DFT results

compound; symmetry; method; computed band gap [eV]; lab value
Ga3AsS3; Pc; DFT-HSE06; 2.72; -
ZnNa2Se2; Ibam; DFT-HSE06; 2.94; band gap = 2.9 eV (powder, diffuse reflectance)
Ta3CuSr4O12; P2_1/c; DFT-HSE06; 1.37; -
pyrite-type MgSe2; -; G0W0 with spin-orbit coupling; 3.24; -
TiS; Pmmn; DFT-HSE06; 0.00; -
Ca3N26; P-1; DFT-HSE06; 0.00; -
Ba3SiO5; I4/mcm; DFT-HSE06; 5.01; -
Sc2SrO4; Fd-3m; DFT-PBEsol; 3.53; -
CaSrRbNF2; P3m1; DFT-HSE06; 2.24; -
Cu2GeTe2S; Imm2; DFT-HSE06; 0.00; -
CdAg2GeS4; Pna2_1; r2SCANh; 2.00; band gap = 2.32 eV (orthorhombic, Pna2_1)
Ti5BaO11; P2_1/c; DFT-HSE06; 4.29; -
ordered Cd0.5Zn0.5S; Pmc2_1; DFT-HSE06; 2.66; -
InSbS4; P2/m; DFT-HSE06; 1.12; -
Ga2SrB2O7; Cmcm; TASK; 6.24; -
TlVSiO5; P3121; DFT-HSE06; 3.88; -
CdTe; Pbca; DFT-HSE06; 1.67; CdTe (F-43m): band gap = 1.49 eV (300 K)
ordered Ba1.5Sr1.5BeO4; P-6; an optimally tuned hybrid with spin-orbit coupling; 4.46; -
Ge2Ta2O7; Cmc2_1; r2SCAN+rVV10; 2.21; -
Hf2ThO6; C2/c; DFT-HSE06; 6.21; -
Be3Co2; R-3m; DFT-r2SCAN; 0.00; -
GeS2; P2_1/c; DFT-HSE06; 3.52; GeS2 (amorphous): optical gap = 3.2 eV (298 K, approximate)
Li3GeS; R-3m; r2SCAN+rVV10; 0.99; -
Be2MgF6; C2/c; DFT-HSE06; 9.76; -